Calculated properties

* α-Si3N4 in P31c, -2% uniaxial strain along [1-100]: SevenNet-0 (machine-learned potential) volume per atom 10.6 Å3/atom; vs measured: unstrained Si3N4 (P31c): volume 10.49 Å³/atom (diffraction)